Simulation summary

Compound & Symmetry & Case & experiment & Functional & Remark & Result \\
\hline
ordered Zn0.75Cd0.25S & P-43m & - & - & r2SCAN meta-GGA & - & mean electronic relative permittivity 5.468; long-wavelength refractive index (mean over directions) 2.338; birefringence (extraordinary less ordinary index) 0.000 \\
NaAgTe & P4/nmm & - & - & r2SCAN+D3(BJ) & - & calculated smallest direct gap 0.934 eV \\
MoRu5 & P-62m & - & - & r2SCAN meta-GGA & - & resistivity times mean free path, ρλ (along c) 8.760 10⁻¹⁶ Ω m² \\
Cd5SnS4Se2 & P-3m1 & - & - & r2SCAN meta-GGA & - & volume 21.8 Å³ per atom \\
α-AuO2F6 & - & under 4 GPa & - & HSE06+D3(BJ) & - & largest spin moment on one atom 0.313 μB \\
Al4N2PAs & Pmm2 & - & - & DFT-LDA & - & formation energy -0.81 eV per atom \\
CaAl2Si2-type BaCd2As2 & P-3m1 & at 2 GPa & - & PET-OMat-S (machine-learned potential) & - & volume 27.3 Å³ per atom \\
SnMoS4 & Cm & on the lattice of SnMoSe4 & - & r2SCAN+rVV10 & - & mean distance to the nearest neighbour 2.462 Å; mean distance from the S site to its first shell of neighbours 2.512 Å \\
orthorhombic KNbO3 & - & - & highest zone-centre phonon = 600 cm⁻¹ (orthorhombic perovskite, ceramic, 300 K, Raman) & r2SCAN meta-GGA & without LO-TO splitting & highest zone-center phonon 603 cm⁻¹ \\
ordered Na0.5K0.5In0.5Ga0.5F3 & F-43m & - & - & DFT-LDA & - & shear modulus (Hill average) 23.54 GPa; Young's modulus (Hill average) 62.53 GPa; highest zone-centre vibration of the computed cell 552.1 cm⁻¹; Poisson's ratio (Hill average) 0.329; longitudinal speed of sound in a polycrystal 4.547 km/s; transverse speed of sound in a polycrystal 2.298 km/s \\
15R-SiC & R3m & -0.8% biaxial strain in the (11-20) plane & unstrained SiC (P3m1): volume = 10.34 Å³/atom (diffraction) & HSE06 hybrid DFT & - & volume 10.1 Å³ per atom \\
Al3PSb2 & I-4m2 & -1% biaxial strain in the (110) plane & - & GGA-PBEsol & without LO-TO splitting & highest zone-center phonon 381 cm⁻¹ \\
FeGa2Te4 & P-42m & - & - & DFT-LDA & not the ground state & density of states within about 0.2 eV of the Fermi level 0.560 states/eV per atom; spin polarisation near the Fermi level -74.45 %; largest spin moment on one atom 2.979 μB \\
VIn2F4 & I4/mmm & - & - & r2SCAN meta-GGA & - & formation energy -2.25 eV per atom \\
YCoAl5 & P4/mmm & - & - & HSE06 hybrid DFT & - & elastic constant C33 219.4 GPa; elastic constant C44 71.91 GPa; Poisson's ratio (Hill average) 0.188; longitudinal speed of sound in a polycrystal 7.210 km/s; transverse speed of sound in a polycrystal 4.471 km/s; elastic Debye temperature 571.2 K \\
zinc-blende ZnO & - & - & ZnO (wurtzite, P63mc): thermal conductivity = 0.54 W/(cm K) (300 K) & GGA-PBEsol & - & mean lattice thermal conductivity at 300 K 51.65 W/(m K); mean lattice thermal conductivity at 300 K with a single isotope of each element 58.08 W/(m K) \\
InPbI2Br & Cm & - & - & HSE06 hybrid DFT & - & calculated band gap 2.16 eV \\
NaNbS2 & P6_3/mmc & - & - & GGA-PBEsol & - & bulk modulus 83 GPa \\
W4Nb3Mo & Cm & - & - & SevenNet-l3i5 (machine-learned potential) & - & shear modulus (Hill average) 60.01 GPa; Young's modulus (Hill average) 166.4 GPa; highest zone-centre vibration of the computed cell 223.5 cm⁻¹; energy of mixing from WMo and WNb in the P21/m structure -8.079 meV/atom; Poisson's ratio (Hill average) 0.386; longitudinal speed of sound in a polycrystal 4.859 km/s \\
KRhS2 & P-3m1 & - & - & r2SCAN meta-GGA & - & density 4.230 g/cm³; mean distance to the nearest neighbour 2.595 Å; lattice constant a 3.657 Å; lattice constant c 6.987 Å; mean distance from the K site to its 8 nearest neighbours 3.229 Å \\
Ba2Sr2P2O & I4/mmm & -1% biaxial strain parallel to (001) & - & r2SCAN meta-GGA & - & volume 28.1 Å³ per atom \\
ordered Mg0.5Zn0.5Se0.25S0.75 & C2 & - & - & r2SCAN meta-GGA & - & volume 21.9 Å³ per atom \\
ZnRhIn2 & P4/mmm & - & - & r2SCAN+rVV10+SOC & - & formation energy -0.14 eV per atom \\
Rh3ZnGa2 & P4/mmm & - & - & HSE06 hybrid DFT & - & lowest optical phonon at the zone centre (negative if imaginary) 96.32 cm⁻¹ \\
ordered Mg0.5Cd0.25Zn0.25Se & I-42m & - & - & GGA-PBEsol & - & shear modulus (Hill average) 17.50 GPa; Young's modulus (Hill average) 47.24 GPa; elastic constant C11 66.75 GPa; elastic constant C12 46.15 GPa; elastic constant C13 45.20 GPa; elastic constant C33 64.87 GPa \\
In2SnBi2 & C2/m & biaxially strained by +1% in the (100) plane, cell otherwise fixed & - & r2SCAN meta-GGA & doubtful & density of states within about 0.2 eV of the Fermi level 0.407 states/eV per atom \\
ZrTaSnS6 & P3m1 & under 3 GPa & - & r2SCAN+rVV10 & - & calculated band gap 0.00 eV \\
RbLuRuH6 & F-43m & - & - & r2SCAN meta-GGA & - & formation energy -0.34 eV per atom \\
LiYS2 & I-42d & - & - & r2SCAN+rVV10 & - & electron effective mass 0.79 electron masses \\
cubic perovskite CsYbCl3 & Pm-3m & ε_[110] = +2.4%, uniaxial & - & BLYP+D3(BJ) & doubtful & static dielectric constant 9.9 \\
TlPd5As & P4/mmm & cell parameters taken from CdPd5As & - & OFR2 & - & density of states within about 0.2 eV of the Fermi level 0.149 states/eV per atom \\
PdNiSi2 & Pmn21 & - & - & MS-PBEl & doubtful: it includes the strain energy of another functional's geometry & formation energy -0.45 eV per atom \\